Calculated properties

When tetragonal SrMoO4 is calculated with RPBE, the computed E_g is 3.74 eV. When ordered In0.5Ga0.3Al0.2Sb [Pm, #6] is calculated with r²SCAN+D3(BJ), the computed E_g is 0.25 eV. We ran PBE0@PBE on the (010) facet of In3Al2GaP3As3 [Cm, #8] (6.1 Å slab) and found that its computed E_g is 1.70 eV. In the lab, GaS (3-layer polytype, R-3m) shows a band gap of 2.55 eV (film, room-temperature photoluminescence). When a nanosheet of GaS (gallium sulfide) [R-3m, #166] (2-layer) is calculated with PBE+D3(BJ), the computed E_g is 2.07 eV. When the (001) surface of ZrTa2C3 [Immm] (9.6 Å film) is calculated with AM05, the computed E_g is 0.00 eV. Measurements on ZnRh2O4 (Fd-3m) find a band gap of 2.2 eV (spinel, approximate value). When ZnRh2O4 spinel is calculated with HSE06, the computed E_g is 3.01 eV. We ran LDA on a (10-10) slab of Re3Co intermetallic (approx. thickness 9 Å, Mo instead of the outermost Re) and found that its computed E_g is 0.00 eV. When a nanosheet of ordered Ge0.5Si0.5CrTe3 [R3, #146] (2-layer) is calculated with HSEsol, the computed E_g is 1.01 eV. We ran r2SCAN on ordered In0.8Al0.2P0.6Sb0.4 [Cm, #8] and found that its computed E_g is 0.00 eV. When Y3ScHfZrO10 [Cm, #8] is calculated with PBE, the computed E_g is 4.41 eV. In experiments on PdAsP (phase not stated), the band gap is 0.45 eV. We ran r2SCAN on PdAsP [Cc, #9] and found that its computed E_g is 0.69 eV. We ran LDA on the (010) facet of TiGeO4 [Cmmm, #65] (12.9 Å slab) and found that its computed E_g is 1.27 eV. When ordered Ta0.5Nb0.5P [Pc, #7] is calculated with HSE06, the computed E_g is 0.00 eV. We ran PBEsol on the (11-20) facet of GaBN2 [R3m, #160] (8.6 Å slab) and found that its computed E_g is 2.12 eV. In the lab, bulk Cu (Fm-3m) shows a band gap of 0 eV (a metal, no gap). When the (111) facet of Cu (16.8 Å slab) is calculated with PBE+D3, the computed E_g is 0.00 eV. We ran HSEsol on a (110) slab of ordered Sc0.5Al0.5N (~8 Å slab cut parallel to {100} of the cubic parent structure, with Ga occupying the outermost Sc sites) and found that its computed E_g is 2.29 eV. In experiments on bulk ScN (Fm-3m), the band gap is 0.9 eV. When the (001) facet of rock-salt ScN [Fm-3m, #225] (6.8 Å slab) is calculated with PBE0, the computed E_g is 1.91 eV. In experiments on bulk SbI3 (R-3), the band gap is 2.3 eV. When a nanosheet of trigonal SbI3 (3-layer) is calculated with LDA, the computed E_g is 1.95 eV. We ran rev-vdW-DF2 on W3Mo2 [C2/m] and found that its computed E_g is 0.00 eV. We ran optB88-vdW on Co2Ir2C (cobalt iridium carbide) [P4/mmm, #123] and found that its computed E_g is 0.00 eV. We ran PBEsol on a (100) slab of NbSiAs (approx. thickness 10 Å, Ge instead of the outermost As) and found that its computed E_g is 0.00 eV. When ScF3 (scandium fluoride) [Pm-3m, #221] is calculated with LDA, the computed E_g is 5.99 eV. When ordered Ba0.5Ca1.5ZnN2 [Amm2, #38] is calculated with LDA (remark: doubtful: the gap is so narrow that the bands may be crossed or inverted), the computed E_g is 0.12 eV. We ran r²SCAN+D3(BJ) on NbMo2ReS8 (niobium molybdenum rhenium sulfide) [Pmm2, #25] and found that its computed E_g is 0.00 eV. Measurements on BaZr0.5Ti0.5O3 (alloy, Pm-3m) find a band gap of 3.3 eV (diffuse reflectance). We ran PBEsol on ordered BaZr0.5Ti0.5O3 [P4/mmm, #123] and found that its computed E_g is 2.27 eV. When a (10-11) slab of TiO (titanium oxide) (approx. thickness 7 Å, S instead of the outermost O) is calculated with r2SCAN, the computed E_g is 0.00 eV. In the lab, bulk CuP2 (P21/c) shows a band gap of 1.51 eV (optical absorption edge at room temperature). We ran PBEsol on the (001) facet of CuP2 (copper phosphide) [P2_1/c, #14] (10.3 Å slab) and found that its computed E_g is 0.00 eV. Experimentally, bulk SnGeS3 (P21/c) has a band gap of 2.23 eV. We ran HSE06 on a nanosheet of SnGeS3 [P2_1/c, #14] (2-layer) and found that its computed E_g is 2.35 eV. We ran HSE06@PBE on a nanosheet of MoSeTe [P-3m1, #164] (3-layer) and found that its computed E_g is 1.00 eV. In the lab, GaTe0.5Se0.5 (alloy, monoclinic, C2/m) shows a band gap of 1.8 eV (nanostructure, photoluminescence). When ordered GaTe0.5Se0.5 [P6_3mc, #186] is calculated with GLLB-SC, the computed E_g is 1.09 eV. When the (110) facet of Nb2Cr2CN [P4mm, #99] (4.3 Å slab) is calculated with optB88-vdW, the computed E_g is 0.00 eV. We ran PBE0@PBE on a sheet of In6Te3Se2S and found that its computed E_g is 2.69 eV.